Simulation summary

Q: What does PBEsol give for MnO [R-3m] (-2.4% equibiaxial strain in (0001))?
A: The highest zone-centre vibration of the computed cell is 441.1 cm⁻¹, the largest spin moment on one atom is 3.959 μB and the energy relative to the unstrained cell is 10.48 meV/atom.
In experiments on unstrained MnO (R-3m), the ordered moment is 4.61 μB (for Mn, 2 K, neutron powder diffraction).

Q: What does MACE-MPA-0 (machine-learned potential) give for Mg2TaO3 [C2/m]?
A: The highest zone-centre vibration of the computed cell is 600.5 cm⁻¹.

Q: What does optB88-vdW give for MgO [Fm-3m]?
A: The highest zone-centre vibration of the computed cell is 575.8 cm⁻¹.

Q: What does SevenNet-0 (machine-learned potential) give for HfZrTaO6 [Cmmm]?
A: The highest zone-centre vibration of the computed cell is 584.2 cm⁻¹ and the energy relative to the I4mm order is 1.821 meV/atom.

Task: estimate the PBEsol result for CmS2 [P21/m] (+1.6% uniaxial strain along [001], other dimensions held).
Answer: highest zone-centre vibration of the computed cell 301.5 cm⁻¹, largest spin moment on one atom 6.555 μB, energy relative to the unstrained cell 2.381 meV/atom and uniaxial stress, positive in tension 2.451 GPa

Q: What does SevenNet-l3i5 (machine-learned potential) give for BaMoWO6 [P-31m]?
A: The highest zone-centre vibration of the computed cell is 782.7 cm⁻¹ and the energy relative to the P312 order is 28.12 meV/atom.

Task: estimate the PET-OMat-S (machine-learned potential) result for Cs2RbTaS2Se2 [P2].
Answer: highest zone-centre vibration of the computed cell 425.0 cm⁻¹ and energy relative to the Fmm2 order -2.442 meV/atom

Q: What does GAM give for Ti2MnCdC [P4/mmm]?
A: The highest zone-centre vibration of the computed cell is 735.8 cm⁻¹.

Task: estimate the optB88-vdW result for NaHSe [P4mm].
Answer: highest zone-centre vibration of the computed cell 2263 cm⁻¹ and energy relative to the P4/nmm structure 57.30 meV/atom

Task: estimate the SevenNet-0 (machine-learned potential) result for Ni4Se [P-421c].
Answer: highest zone-centre vibration of the computed cell 290.5 cm⁻¹

Task: estimate the MACE-MPA-0 (machine-learned potential) result for ordered AgGe0.5Si0.5Te2 [Ama2].
Answer: highest zone-centre vibration of the computed cell 297.9 cm⁻¹ and energy relative to the Fmm2 order 16.32 meV/atom

Q: What does PET-OMAD-S (machine-learned potential) give for ordered In0.5Ga0.5Te0.75S0.25 [Cmcm]?
A: The highest zone-centre vibration of the computed cell is 318.0 cm⁻¹ and the energy relative to the Fmm2 order is -3.972 meV/atom.

Q: What does MACE-MPA-0+D3(BJ) (machine-learned potential) give for KBaHgSb [P-43m]?
A: The highest zone-centre vibration of the computed cell is 131.5 cm⁻¹ and the energy relative to the F-43m order is 19.27 meV/atom.

Q: What does PET-MAD-S 1.6 (machine-learned potential) give for AgAuGa2Se4 [Aem2]?
A: The highest zone-centre vibration of the computed cell is 264.2 cm⁻¹ and the energy relative to the I-4 order is 40.96 meV/atom.

Task: estimate the SevenNet-l3i5 (machine-learned potential) result for CsRbOsO4 [C2].
Answer: highest zone-centre vibration of the computed cell 813.3 cm⁻¹ and energy relative to the I-4 order with 100% unlike pairs 1.067 meV/atom

Task: estimate the r²SCAN result for NpSn3 [Pm-3m] (remark: doubtful).
Answer: highest zone-centre vibration of the computed cell 135.6 cm⁻¹

Task: estimate the PET-OMat-S (machine-learned potential) result for ordered HgGeSe0.5S0.5 [Fmm2] (remark: doubtful: it relaxed to a cell whose proportions differ from the given one's by over 8%).
Answer: highest zone-centre vibration of the computed cell 297.9 cm⁻¹ and energy relative to the Pmm2 order -4.791 meV/atom